MnFe4Ni11 (Cm) (+1.2% biaxial strain in the (010) plane) was studied in DFT-PBE, where its density of states within about 0.4 eV of the Fermi level equals 1.006 states/eV per atom, its spin polarisation near the Fermi level equals -47.89 %, its largest spin moment on one atom equals 3.087 μB, its energy relative to the unstrained cell equals 2.083 meV/atom and its mean in-plane stress, positive in tension equals 2.328 GPa.

hexagonal-diamond Ge (P63/mmc) (+0.8% uniaxial strain along [11-20]) was studied in DFT-PBE, where its energy relative to the unstrained cell equals 0.419 meV/atom and its uniaxial stress, positive in tension equals 0.785 GPa.

Within DFT-PBEsol, Fe$_{2}$Si (P6$_{3}$/mmc) is found to have a formation energy of -0.33 eV per atom. Experiment gives Fe2Si (phase not stated) a formation enthalpy of -77.9 kJ/mol.

Na$_{2}$ZnHfO$_{4}$ (C2/m) (+2.4% shear strain between [010] and [100]) was studied in DFT-r2SCAN, where its calculated band gap equals 3.60 eV.

MnPO$_{4}$ (Cmcm) was studied in SevenNet-0 (machine-learned potential), where its volume equals 11.3 Å³ per atom.

Within PBE0@PBE, ordered In$_{0.75}$Al$_{0.25}$P (P-43m) (+2.4% biaxial strain in the (001) plane) is found to have a calculated smallest direct gap of 2.243 eV. Experimentally, In0.75Al0.25P (alloy, P63mc) has a band gap of 2.05 eV (nanostructure, 300 K, cathodoluminescence).

Within PW91, Al$_{2}$Sc$_{5}$N$_{7}$ (I-4m2) is found to have a volume of 13.4 Å³ per atom.

Pb$_{7}$S$_{4}$Se$_{3}$ (R-3m) (+0.75% uniaxial strain along [0001]) was studied in DFT-PBE, where its lattice constant a equals 4.300 Å, its lattice constant c equals 74.49 Å, its density equals 7.583 g/cm³, its mean distance to the nearest neighbour equals 3.039 Å, its shortest distance from S to its first shell of neighbours equals 3.016 Å and its longest distance from S to its first shell of neighbours equals 3.020 Å.

Within DFT-r2SCAN, SnGe$_{4}$Si$_{7}$ (Cm) (+0.75% uniaxial strain along [010]) is found to have a lattice constant a of 20.55 Å, a lattice constant b of 3.990 Å, a lattice constant c of 6.858 Å, a density of 3.792 g/cm³, a mean distance to the nearest neighbour of 2.392 Å and a shortest distance from Si to its first shell of neighbours of 2.335 Å.

PtPd$_{2}$NiGe$_{2}$ (P-4m2) was studied in DFT-PBEsol, where its density of states within about 0.2 eV of the Fermi level equals 0.170 states/eV per atom.

1T-TaSe$_{2}$ (P-3m1) (-3% biaxial strain in the (0001) plane) was studied in DFT (LDA), where its density of states within about 0.2 eV of the Fermi level equals 0.434 states/eV per atom, its mean Fermi velocity equals 6.712 10⁵ m/s, its energy relative to the unstrained cell equals 23.35 meV/atom and its mean in-plane stress, positive in tension equals -6.311 GPa.

Within DFT-PBE, Ca$_{2}$AlNbO$_{6}$ (P4/mmm) is found to have a bulk modulus of 171 GPa.

Within DFT-PBEsol, CoNiTi$_{2}$O$_{6}$ (R3) (+3.6% uniaxial strain along [0001]) (remark: not the ground state) is found to have a largest spin moment on one atom of 2.395 μB, an energy relative to the unstrained cell of 7.777 meV/atom and a uniaxial stress, positive in tension of 7.112 GPa.

Sn4Ge4SeTe7 (Cm) was studied in DFT-PBEsol (remark: doubtful: the gap is so narrow that the bands may be inverted), where its electron effective mass equals 0.25 electron masses.

Within PBE+D3(BJ), trigonal Se (P3$_{2}$21) (+2.4% biaxial strain in the (0001) plane) is found to have a lowest optical phonon at the zone centre (negative if imaginary) of 119.6 cm⁻¹.

Within DFT-PBE, ordered Cd$_{0.5}$Zn$_{0.5}$Te (R3m) is found to have a calculated band gap of 0.93 eV.

Within DFT-PBEsol, ordered Zr$_{0.5}$Ti$_{0.5}$Si (Pmmm) is found to have a shear modulus (Hill average) of 50.90 GPa, a Young's modulus (Hill average) of 135.5 GPa, a Poisson's ratio (Hill average) of 0.331, a longitudinal speed of sound in a polycrystal of 6.274 km/s, a transverse speed of sound in a polycrystal of 3.151 km/s and an elastic Debye temperature of 419.2 K.

ordered Mg$_{0.2}$Zn$_{0.8}$S$_{0.8}$Se$_{0.2}$ (R3m) (+0.75% uniaxial strain along [1-100]) was studied in DFT-PBEsol, where its hole mass (harmonic mean over directions) equals 0.417 m_e, its energy relative to the unstrained cell equals 0.367 meV/atom and its uniaxial stress, positive in tension equals 0.649 GPa.

BN (P-6m2) was studied in rVV10, where its volume equals 9.0 Å³ per atom. Measurements on BN (F-43m) find a volume of 5.91 Å³/atom (diffraction).

ZnMnTe$_{2}$ (Pmmm) (+2.25% biaxial strain in the (010) plane) was studied in DFT-HSE06, where its magnetic moment equals 0.00 μB per atom.

Hf (Im-3m) (at 2 GPa) was studied in DFT-PBE, where its calculated band gap equals 0.00 eV. When Hf (P63/mmc) at ambient pressure is measured, the band gap is 0 eV (a metal, no gap).

AgInSe$_{2}$ (P4/mmm) was studied in DFT (LDA), where its volume equals 21.3 Å³ per atom. Measurements on AgInSe2 (I-42d) find a volume of 27.00 Å³/atom (diffraction).

Within optB88-vdW, ordered Sc$_{0.5}$In$_{0.5}$N (P4/mmm) is found to have a calculated smallest direct gap of 0.510 eV.

In$_{2}$GaSb$_{3}$ (P3m1) (+1.5% biaxial strain in the (10-10) plane) was studied in DFT-PBEsol, where its volume equals 33.2 Å³ per atom.

Within PET-OMat-S (machine-learned potential), K$_{2}$MoCl$_{3}$Br$_{3}$ (R3m) (-0.75% uniaxial strain along [0001]) is found to have an energy relative to the unstrained cell of 0.104 meV/atom and a uniaxial stress, positive in tension of -0.140 GPa.

Within DFT-PBEsol, AlBN2 (P3m1) is found to have a volume of 8.2 Å³ per atom.

Within DFT-PBEsol, MgPtTiO4 (Imma) is found to have a longest distance from Mg to its first shell of neighbours of 2.062 Å.

Within DFT-PBEsol, ZrPCl (P-4m2) (at 0.5 GPa) is found to have a calculated smallest direct gap of 0.671 eV.

Within MACE-MPA-0 (machine-learned potential), KTe$_{2}$O$_{6}$ (Fd-3m) is found to have a volume of 16.1 Å³ per atom. When KTe2O6 (C2/m) is measured, the volume is 14.34 Å³/atom (diffraction).

Within DFT (LDA), vacancy-ordered double perovskite Cs$_{2}$SnCl$_{6}$ (Fm-3m) (+0.8% uniaxial strain along [001]) is found to have a volume of 28.1 Å³ per atom. As measured, unstrained Cs2SnCl6 (Fm-3m) has a volume of 30.97 Å³/atom (diffraction).

TiNbSi4 (Amm2) was studied in TPSS, where its density of states within about 0.2 eV of the Fermi level equals 0.431 states/eV per atom.

Within DFT-PBE, CrFeAlSb (P2$_{1}$) (+2% uniaxial strain along [001], other dimensions held) is found to have a magnetic moment of 1.00 μB per atom.